Calculated properties

α-lithium iridate (C2/m) was studied in optB88-vdW, where its spin moment of Ir equals 0.00 μB. Experiment gives it an ordered moment of 0.4 μB (for Ir, 5.9 K, neutron powder diffraction).